r2SCAN run on La2Pd2Ag (Cmmm) finished: V/N = 24.5 Å³/atom
PBEsol run on beta-cristobalite silica (I-42d) finished: V/N = 15.3 Å³/atom; vs lab value: SiO2 (P3221): volume = 12.56 Å³/atom (diffraction)